{"compound": "anti-CdCl2-type diyttrium carbide", "method": "DFT (LDA)", "density of states within about 0.2 eV of the Fermi level [states/eV per atom]": 0.919, "mean Fermi velocity [10⁵ m/s]": 2.277}
{"compound": "Zr4Ta4CuAu3", "space_group": "I4mm", "method": "DFT-PBEsol", "elastic constant C33 [GPa]": 237.4, "elastic constant C44 [GPa]": 70.53, "Poisson's ratio (Hill average)": 0.336, "longitudinal speed of sound in a polycrystal [km/s]": 4.269, "transverse speed of sound in a polycrystal [km/s]": 2.121, "elastic Debye temperature [K]": 268.9}
{"compound": "calcium zirconium oxide", "space_group": "R-3c", "method": "DFT-HSE06", "remark": "doubtful: two programs disagree under PBEsol", "calculated band gap [eV]": 5.56}
{"compound": "IrNiSi4", "space_group": "P4/mmm", "method": "HISS", "lowest optical phonon at the zone centre (negative if imaginary) [cm⁻¹]": 129.9}
{"compound": "Ni2AuIn", "space_group": "P4/mmm", "system": "on the lattice of Pd2AuIn", "method": "rev-vdW-DF2", "remark": "doubtful", "mean Fermi velocity [10⁵ m/s]": 2.546}
{"compound": "Ba3Sc2ZrS7O2", "space_group": "C2/m", "method": "DFT-HSE06", "calculated band gap [eV]": 0.00}
{"compound": "AgGa2BiTe2", "space_group": "I-4m2", "method": "SevenNet-0 (machine-learned potential)", "lowest optical phonon at the zone centre (negative if imaginary) [cm⁻¹]": 34.12}
{"compound": "PtPbF6", "space_group": "R-3", "method": "DFT (LDA)", "electron effective mass [electron masses]": 1.07}
{"compound": "YLa", "space_group": "P-3m1", "method": "WC", "calculated band gap [eV]": 0.00, "measured": "YLa (phase not stated): band gap 0 eV (a metal, no gap)"}
{"compound": "MgBeGe2As2P2", "space_group": "C2", "method": "DFT-PBEsol", "hole mass (harmonic mean over directions) [m_e]": 0.224, "shear modulus (Hill average) [GPa]": 38.31, "Young's modulus (Hill average) [GPa]": 97.43, "highest zone-centre vibration of the computed cell [cm⁻¹]": 508.4, "energy of mixing from MgBeGe2P4 and MgBeGe2As4 in the I-4 structure [meV/atom]": 3.875, "Poisson's ratio (Hill average)": 0.272}
{"compound": "Rb2AsAgCl6", "space_group": "Fm-3m", "method": "DFT-HSE06", "calculated smallest direct gap [eV]": 3.291}
{"compound": "Al3As2N", "space_group": "Cmc21", "method": "DFT-r2SCAN", "mean distance from As to its 4 nearest neighbours [Å]": 2.448}
{"compound": "HfTi3Cu2", "space_group": "P4mm", "method": "DFT (LDA)", "volume [Å³ per atom]": 15.1}
{"compound": "KPbSb", "space_group": "P63mc", "method": "LAK", "electron effective mass [electron masses]": 0.26}
{"compound": "ZnAl2Te4", "space_group": "I-4", "system": "on the lattice of CdAl2Te4", "method": "DFT (LDA)", "hole mass (harmonic mean over directions) [m_e]": 0.294}
{"compound": "YPt2Zn", "space_group": "I4/mmm", "method": "DFT-PBEsol", "remark": "without LO-TO splitting", "highest zone-center phonon [cm⁻¹]": 220}
{"compound": "magnesite (magnesium carbonate)", "space_group": "R-3c", "system": "under biaxial strain of -0.75% in the (0001) plane", "method": "WC", "volume [Å³ per atom]": 9.3, "measured": "unstrained MgCO3 (R-3c): volume 9.31 Å³/atom (diffraction)"}
{"compound": "Ac2SeSBr2", "space_group": "P-4m2", "method": "r2SCAN+D3(BJ)", "formation energy [eV per atom]": -2.49}
{"compound": "Ta2V5", "space_group": "I4/mmm", "method": "DFT-HSE06", "calculated band gap [eV]": 0.00}
{"compound": "HfZr2Ru3", "space_group": "P4/mmm", "method": "MS2", "remark": "doubtful: it includes the strain energy of another functional's geometry", "formation energy [eV per atom]": -0.74}
{"compound": "InGaAl2N4", "space_group": "C2/m", "system": "12 GPa", "method": "DFT-PBEsol", "volume [Å³ per atom]": 9.2}
{"compound": "Mg3RhGa2", "space_group": "Immm", "method": "HSEsol", "remark": "doubtful: it relaxed to a cell whose proportions differ from the given one's by over 8%", "calculated band gap [eV]": 0.00}
{"compound": "InAl4P3Bi2", "space_group": "R3m", "method": "DFT-HSE06", "calculated smallest direct gap [eV]": 0.368, "hole mass (harmonic mean over directions) [m_e]": 0.141}
{"compound": "Sn2HfSiO8", "space_group": "Cmmm", "method": "PET-OMAD-S (machine-learned potential)", "lowest optical phonon at the zone centre (negative if imaginary) [cm⁻¹]": 39.73}